Simulation summary

| Crystal | Space group | experimental value | Functional | Bulk modulus K [GPa] |
|---|---|---|---|---|
| ordered Cs0.2K0.8Cl | Immm | - | PBEsol | 17 |
| Ta5VC6 (tantalum vanadium carbide) | P-3m1 | - | PET-OMat-S (machine-learned potential) | 311 |
| GeSi4 | C2/m | - | PET-OMAD-S (machine-learned potential) | 83 |
| EuCa2Zn2 | Cmmm | - | HSE06 | 23 |
| ScHfN (scandium hafnium nitride) | P3m1 | - | PBEsol | 133 |
| GaBP2 | R3m | - | PET-MAD-S 1.6+D3(BJ) (machine-learned potential) | 115 |
| K2RbTlI4 (potassium rubidium thallium iodide) | P2/m | - | PBEsol | 13 |
| lithium niobate-type MgTiO3 | - | MgTiO3 (R-3): bulk modulus 161 GPa (single crystal, high-pressure single-crystal X-ray diffraction) | PET-OMAD-S (machine-learned potential) | 167 |